Computed values

ordered Ba₀.₅Sr₀.₅TiO₃ (R3m, no. 160) by DFT (PBE) -> E_form -3.1 eV/atom
ScInAlN3 (P3m1), +5.4% shear strain between [1-100] and [0001] by DFT (PBE) -> mh* (harmonic average over directions) 0.578 m_e, strain-induced change in total energy 11.04 meV per atom, τ 5.965 GPa
Hf₃ZrCN₃ (R3m, no. 160), -0.5% uniaxial strain along [0001] by r2SCAN meta-GGA -> calculated E_gap 0.0 eV
Ti7NbN8 (C2/m), +2% uniaxial strain along [100] by DFT (PBE) -> N(E) within ~0.4 eV of EF 0.420 states/eV per atom
HfMoCSi (R3m, no. 160), on the lattice of TiMoCSi by r2SCAN meta-GGA -> N(E) within ~0.2 eV of EF 0.518 states/eV per atom, mean Fermi velocity ⟨vF⟩ 3.955 10⁵ m/s
L21 ZrCu₂Al by SCAN -> N(E) within ~0.2 eV of EF 0.290 states/eV per atom, mean Fermi velocity ⟨vF⟩ 7.764 10⁵ m/s
Th (Fm-3m), started as fcc by r2SCAN meta-GGA -> unit-cell parameter a 5.060 Å, mass density 11.90 g cm⁻³, mean nearest-neighbour distance 3.578 Å, shortest Th–X distance (X any atom) 3.578 Å [experimental value: a = 5.08 Å (fcc), density = 11.72 g/cm³ (α, face-centred cubic, 298 K)]
Ag2NiV3O8 (R-3m) by r2SCAN meta-GGA -> net magnetization 0.4 μ_B/atom
TiSiC₂ (P3m1, no. 156) by r²SCAN+rVV10 -> atomic volume 12 Å3/atom
cupric oxide (P4₂/mmc, no. 131), +2.4% biaxial strain in the (001) plane by DFT (PBEsol) -> strain along the (001) plane normal -1.791 %
BiSbS₃ (C2, no. 5), +3% biaxial strain in the (001) plane by r²SCAN+D4 -> calculated smallest valence-to-conduction band gap at the same k-point 1.825 eV
NaLiSc2Te4 (P4/mmm) by rev-vdW-DF2 -> E_form -1.1 eV/atom
InScAl4N6 (Cm) by DFT (PBEsol) -> atomic volume 12 Å3/atom
cubic zinc sulphide, +2.4% shear strain between [001] and [110] by HSE06@PBE -> calculated E_gap 3.3 eV [experimental value: unstrained ZnS (cubic, F-43m): band gap = 3.68 eV (298 K)]
LaGdV₂O₆ (P4/mmm, no. 123), at 4 GPa by HSEsol (remark: not the ground state) -> calculated E_gap 0.0 eV
Eu₂ZnAl₃ (R-3m, no. 166) by WC -> net magnetization 2.4 μ_B/atom
NaAgS (I4/mmm, no. 139) by MACE-MPA-0 (machine-learned potential) -> E_form -0.6 eV/atom
Y₂GeSiO₇ (C2/m, no. 12), -3% uniaxial strain along [100], other dimensions held by DFT (PBEsol) -> strain-induced change in total energy 9.276 meV per atom, σ (uniaxial, tension positive) -7.058 GPa
HfNb₂N₃ (P4/mmm, no. 123), at 6 GPa by PET-OMAD-S (machine-learned potential) -> atomic volume 11 Å3/atom
marcasite-type ruthenium diphosphide by DFT (PBEsol) -> softest optical mode frequency at q = 0 (negative if unstable) 190.3 cm⁻¹
FeAl (Pm-3m), -2% uniaxial strain along [001] by DFT-LDA -> N(E) within ~0.2 eV of EF 1.093 states/eV per atom, mean Fermi velocity ⟨vF⟩ 3.184 10⁵ m/s, near-EF spin polarization -64.28 %, maximum atom-resolved spin moment 0.684 Bohr magnetons [experimental value: unstrained FeAl (Pm-3m): ordered moment = 0 μB (for Fe)]
Cu₃PSb (P-6m2, no. 187), at 10 GPa by revPBE+D3(BJ) -> atomic volume 16 Å3/atom
ordered Ge₂.₅Si₀.₅N₄ (I-4, no. 82) by DFT (PBE) -> unit-cell parameter a 6.854 Å, c lattice constant 6.793 Å, mass density 5.238 g cm⁻³, mean nearest-neighbour distance 1.827 Å
NbWCP (Pmma, no. 51) by PET-MAD-S 1.6 (machine-learned potential) -> bulk modulus B0 221 GPa